PET-OMat-S (machine-learned potential) predicts that cubic trinickel silicide in Pm-3m ((001)-plane biaxial strain: -1%) (remark: without LO-TO splitting) has a highest zone-center phonon frequency of 327 cm⁻¹. PET-MAD-S 1.6+D3(BJ) (machine-learned potential) gives monoclinic CaMgZn4As4 (calcium magnesium zinc arsenide) in P2/m (shear strain of +2.25% between the [100] and [010] directions) (remark: without LO-TO splitting) a highest zone-center phonon frequency of 236 cm⁻¹. WC gives monoclinic CuMgS2 (copper magnesium sulfide) in C2/m (remark: without LO-TO splitting) a highest zone-center phonon frequency of 323 cm⁻¹. rigid-ion Morse (force field) predicts that orthorhombic ZrGe2O6 in C222 (remark: without LO-TO splitting) has a highest zone-center phonon frequency of 1058 cm⁻¹. GGA-PBEsol gives rhombohedral ScTiO3 (scandium titanium oxide) in R-3c (remark: without LO-TO splitting) a highest zone-center phonon frequency of 604 cm⁻¹. GGA-PBE predicts that trigonal ordered Ge0.75Si0.25 in P-3m1 (ε = +1.6% along [0001], all other strain components zero) (remark: without LO-TO splitting) has a highest zone-center phonon frequency of 379 cm⁻¹. PET-OMat-S (machine-learned potential) predicts that hexagonal lanthanum disilicide in P6/mmm (remark: without LO-TO splitting) has a highest zone-center phonon frequency of 380 cm⁻¹. DFT-LDA gives tetragonal BaTiO3 in P4mm (+3% biaxial strain in the (100) plane) (remark: without LO-TO splitting) a highest zone-center phonon frequency of 544 cm⁻¹. Experimentally, unstrained BaTiO3 (tetragonal perovskite, P4mm) has a highest zone-centre phonon of 520 cm⁻¹ (powder, 300 K, Raman spectroscopy). PBE+D3(BJ) predicts that 1T-tin disulfide (remark: without LO-TO splitting) has a highest zone-center phonon frequency of 335 cm⁻¹. In the lab, it shows a highest zone-centre phonon of 339 cm⁻¹ (single crystal, room-temperature far-infrared reflectivity). PET-OMat-S (machine-learned potential) gives monoclinic Pt2PdNiSi4 (platinum palladium nickel silicide) in Pm (remark: without LO-TO splitting) a highest zone-center phonon frequency of 412 cm⁻¹. MACE-MPA-0 (machine-learned potential) gives monoclinic RuPt2NiSi4 (ruthenium platinum nickel silicide) in Pm (remark: without LO-TO splitting) a highest zone-center phonon frequency of 404 cm⁻¹. GGA-PBE gives rhombohedral ordered Ge0.25Si0.75 in R3m (remark: without LO-TO splitting) a highest zone-center phonon frequency of 482 cm⁻¹. As measured, Ge0.25Si0.75 (diamond-type random alloy, Fd-3m) has a highest zone-centre phonon of 502 cm⁻¹ (film, 300 K, Raman scattering). PBE+D3(BJ) gives hexagonal ordered W0.5Mo0.5SSe in P-6m2 ((0001)-plane biaxial strain: -1.5%) (remark: without LO-TO splitting) a highest zone-center phonon frequency of 432 cm⁻¹. PET-MAD-S 1.6 (machine-learned potential) gives tetragonal tantalum dioxyfluoride in P4/mmm (ε = -3.6% along [001], all other strain components zero) (remark: without LO-TO splitting) a highest zone-center phonon frequency of 636 cm⁻¹. rev-vdW-DF2 predicts that BN in P-6m2 (-2.4% biaxial strain in the (0001) plane, other dimensions held) (remark: without LO-TO splitting) has a highest zone-center phonon frequency of 1481 cm⁻¹. When unstrained BN (hexagonal, P63/mmc) is measured, the highest zone-centre phonon is 1370 cm⁻¹ (Lorentz oscillator parameters from literature infrared data). SevenNet-l3i5 (machine-learned potential) gives monoclinic AlB5P6 in Cm (remark: without LO-TO splitting) a highest zone-center phonon frequency of 748 cm⁻¹. DFT-LDA gives trigonal ordered Cd0.5Zn0.5Te in P3m1 (remark: without LO-TO splitting) a highest zone-center phonon frequency of 186 cm⁻¹. GGA-PBEsol predicts that monoclinic MgCd2SeTe2 in Cm (remark: without LO-TO splitting) has a highest zone-center phonon frequency of 278 cm⁻¹. PET-OMat-S (machine-learned potential) gives monoclinic Ta5CrC6 (tantalum chromium carbide) in C2/m (remark: without LO-TO splitting) a highest zone-center phonon frequency of 688 cm⁻¹. PET-MAD-S 1.6 (machine-learned potential) gives rhombohedral Rh-Pt compound RhPt in R-3m ((0001)-plane biaxial strain: -1.6%) (remark: without LO-TO splitting) a highest zone-center phonon frequency of 229 cm⁻¹. GGA-PBEsol predicts that rhombohedral strontium subnitride in R-3m (remark: without LO-TO splitting) has a highest zone-center phonon frequency of 359 cm⁻¹. r²SCAN predicts that cubic Cs2PdF6 (cesium palladium fluoride) in Fm-3m (lattice fixed to that of Rb2PdF6) (remark: without LO-TO splitting) has a highest zone-center phonon frequency of 597 cm⁻¹. Tersoff (force field) predicts that SiGe in P-3m1 (-1.5% uniaxial strain along [0001]) (remark: without LO-TO splitting) has a highest zone-center phonon frequency of 517 cm⁻¹. In experiments on Si0.5Ge0.5 (diamond-type random alloy, Fd-3m), the highest zone-centre phonon is 490 cm⁻¹ (film, 300 K, Raman scattering). GGA-PBEsol predicts that alpha-ytterbium dihydride (remark: without LO-TO splitting) has a highest zone-center phonon frequency of 1233 cm⁻¹. AM05 predicts that tetragonal Nb-Co-Al compound NbCo2Al in P4/mmm (remark: without LO-TO splitting) has a highest zone-center phonon frequency of 355 cm⁻¹. GGA-PBE gives Al2NP in R3m (-1.5% biaxial strain in the (0001) plane) (remark: without LO-TO splitting) a highest zone-center phonon frequency of 629 cm⁻¹. DFT-LDA gives tetragonal Ag-Tl compound AgTl in P4/mmm (remark: without LO-TO splitting) a highest zone-center phonon frequency of 107 cm⁻¹. PET-OMat-S+D3(BJ) (machine-learned potential) predicts that trigonal ordered AlSe0.75S0.25 in P3m1 (lattice fixed to that of Ga4Se3S) (remark: without LO-TO splitting) has a highest zone-center phonon frequency of 460 cm⁻¹. GGA-PBEsol gives tetragonal Zn2AsH in P4/mmm (remark: without LO-TO splitting) a highest zone-center phonon frequency of 620 cm⁻¹. MACE-MPA-0 (machine-learned potential) gives rhombohedral ordered In0.5AlGa0.5O3 in R3 (remark: without LO-TO splitting) a highest zone-center phonon frequency of 666 cm⁻¹. GGA-PBEsol predicts that Fe2N3 in P-3m1 (remark: without LO-TO splitting) has a highest zone-center phonon frequency of 1392 cm⁻¹. GGA-PBEsol predicts that CdZnSe2 in P3m1 (at 6 GPa) (remark: without LO-TO splitting) has a highest zone-center phonon frequency of 241 cm⁻¹.